| Compound | Space group | Theory | Average volume per atom [Å³/atom] | observed |
|---|---|---|---|---|
| Lu3AlTeO12B2 | R3, no. 146 | HSE06 | 11 | - |
| Cu3VTeS3 | R3m | r²SCAN | 21 | - |
| Sn4O7 | P2/m, no. 10 | r²SCAN | 13 | - |
| CsGaP | P42/mcm | r²SCAN | 48 | - |
| Sr2CsI5 | P2_1/c, no. 14 | HSE06 | 43 | - |
| InCuSeS | Pmm2, no. 25 | r²SCAN | 23 | - |
| lithium gallium oxide | Cm, no. 8 | r²SCAN | 11 | LiGaO2 (Pna21): volume = 10.75 Å³/atom (diffraction) |
| Hg3ZnAu8O16 | C2 | r²SCAN+rVV10 | 13 | - |
| ZnSiAs2 | Pna21 | r²SCAN+rVV10 | 21 | - |
| AlHg4Tl2Br3Cl6 | P1, no. 1 | HSEsol | 32 | - |
| SnAl2Ga3La3O14 | P321, no. 150 | r²SCAN | 13 | - |
| CaGe2S2 | P-3m1, no. 164 | r²SCAN+rVV10 | 22 | - |